First-principles data

We ran DFT-PBEsol on KAlZr2O6 (Amm2) (started as Amm2) and found that its calculated bandgap is 3.25 eV.
When HfTe2 (P-3m1, No. 164) is calculated with r²SCAN+rVV10, the V/N is 30.9 Å3/atom.
When YSc2F9 (Cmmm, No. 65) is calculated with PET-MAD-S 1.6 (machine-learned potential), the Voigt–Reuss–Hill shear modulus is 36.32 GPa, the isotropic Young's modulus in the Voigt–Reuss–Hill (VRH) scheme is 95.89 GPa, the ν (Hill average) is 0.320, the speed of sound (longitudinal, polycrystalline) is 7.098 km s⁻¹, the speed of sound (shear waves, polycrystal) is 3.652 km s⁻¹ and the Debye temperature from elastic constants is 466.6 K.
We ran optB88-vdW on InAl4BN6 (P3m1, No. 156) and found that its calculated minimum direct band gap is 1.368 eV.
When ordered AlP0.25As0.5Sb0.25 (R3m, No. 160) is calculated with DFT (r2SCAN), the calculated minimum direct band gap is 1.186 eV.
When Na4MnSiF12 (R-3m, No. 166) is calculated with MACE-MPA-0 (machine-learned potential), the lowest zone-centre optic mode frequency (negative when imaginary) is -114.8 cm⁻¹.
When K3Sb (P63/mmc, No. 194) (pressure: 4.5 GPa) is calculated with vdW-DF-cx, the V/N is 34.0 Å3/atom. In the lab, K3Sb (P63/mmc) at ambient pressure shows a volume of 42.02 Å³/atom (diffraction).
When PbCd6HgSe8 (Pm, No. 6) is calculated with DFT-PBEsol, the lattice parameter a is 7.519 Å, the cell parameter along the b axis is 4.341 Å, the lattice parameter c is 14.45 Å, the density ρ is 6.036 g/cm³, the ⟨dNN⟩ is 2.653 Å and the β angle of the conventional unit cell is 90.26 degrees.
We ran GFN1-xTB (tight binding) on 4H-Si (P63/mmc, No. 194) (+1% isotropic strain within the (11-20) plane) and found that its me* is 0.39 m₀. In the lab, unstrained Si (phase not stated) shows an electron mass of 0.19 m_e (smallest effective mass).
When ordered InTe0.5Se0.5 (R3m, No. 160) is calculated with PBE+D3(BJ), the Voigt–Reuss–Hill shear modulus is 14.29 GPa, the isotropic Young's modulus in the Voigt–Reuss–Hill (VRH) scheme is 36.05 GPa, the elastic stiffness coefficient c11 is 56.63 GPa, the elastic stiffness coefficient c12 is 17.71 GPa, the elastic stiffness coefficient c13 is 13.00 GPa and the elastic stiffness coefficient c33 is 34.19 GPa.
We ran DFT (LDA) on FeCo2Ni3 (P2/m, No. 10) and found that its E_form is 0.00 eV/atom.
When NbN (Fm-3m) is calculated with DFT-PBE, the B0 is 309 GPa. In experiments on it, the bulk modulus is 319 GPa (on a polycrystal).